compound  space group  case  experimental value  method  calculated energy band gap [eV]
ordered MoTe1.5Se0.5  P-6m2  start: r²SCAN  -  GW (G0W0 from r2SCAN)  0.58
Ba2P2S6  P-1  -  Ba2P2S6 (P21/c): band gap = 4.3 eV (powder, 295 K, UV-vis diffuse reflectance)  HSE06 hybrid DFT  3.78